Computed values

Q: What does DFT (PBE) give for the (001) surface of Ni3Ga4 in C2/m (4.6 Å film) (remark: doubtful: it includes the strain energy of another functional's geometry)?
A: The surface energy is 1.1 J m-2.

Q: What does r2SCAN meta-GGA give for As substituting for C in Si2GeC in P63mc (1 in 8)?
A: The near-Fermi-level density of states (DOS, window half-width ≈ 0.4 eV) is 0.136 states/eV per atom.

Q: What does DFT (PBEsol) give for TiV2Fe3 in P-3m1, No. 164?
A: The average volume per atom is 12 Å^3/atom.

Q: What does revTPSS give for a neutral H vacancy in gamma-MgH2 in Pbcn (24-atom cell, H-rich) (remark: doubtful: it includes the strain energy of another functional's geometry)?
A: The formation enthalpy is 1.6 eV.

Task: estimate the DFT (PBEsol) result for the (100) surface of InGaN2 in Pmn21 (5.0 Å film).
Answer: conduction band minimum below the vacuum level 4.8 eV

Q: What does HSE06@PBE give for Ge2N2O in Cmc21?
A: The calculated energy gap is 4.3 eV.

Q: What does DFT (PBEsol) give for a (110) thin film of PdNi3 (slab thickness ca. 8 Å, Miller indices {111} in the underlying cubic lattice, Pt substitution at the outermost Pd positions)?
A: The electron work function is 5.4 eV.

Task: estimate the HSE06 hybrid DFT result for the (100) surface of PbGeSSe in Pmn21 (4.1 Å film).
Answer: ionization energy 5.1 eV

Task: estimate the SCAN result for the (010) surface of Al2Se3 in Cc (10.0 Å film).
Answer: conduction band minimum below the vacuum level 3.9 eV

Q: What does PBE+D3(BJ) give for BiSbSeTe2 in R3m?
A: The cell length a is 4.237 angstrom, the c is 29.44 angstrom, the mass per unit volume is 7.237 g/cm3, the avg. NN distance rNN is 3.012 angstrom and the mean interlayer distance is 9.812 angstrom.

Q: What does PET-OMat-S (machine-learned potential) give for Sc substituting for W in WMoSe4 in P-3m1 (1 in 6) (remark: doubtful: it includes the strain energy of another functional's geometry)?
A: The substitution energy E_sub is -0.9 eV.

Q: What does DFT (PBE) give for HfSnS2Se2 in Cm (remark: doubtful: it includes the strain energy of another functional's geometry)?
A: The ΔEf is -0.8 eV per atom.

Q: What does DFT (PBE) give for InAlO3 in C2/m, No. 12 (remark: doubtful)?
A: The hole effective mass (harmonic mean over directions) is 5.132 m_0.

Task: estimate the DFT (PBEsol) result for γ-TiCu in P4/nmm.
Answer: average volume per atom 14 Å^3/atom
In experiments on it, the volume is 14.22 Å³/atom (diffraction).

Task: estimate the DFT (PBE) result for Mn2P2As3BrCl2 in Cm, No. 8.
Answer: net spin moment 0.9 Bohr magnetons per atom

Q: What does vdW-DF-cx give for a sheet of MoSeTe in P-3m1 (4 layers)?
A: The conduction band minimum below the vacuum level is 3.7 eV.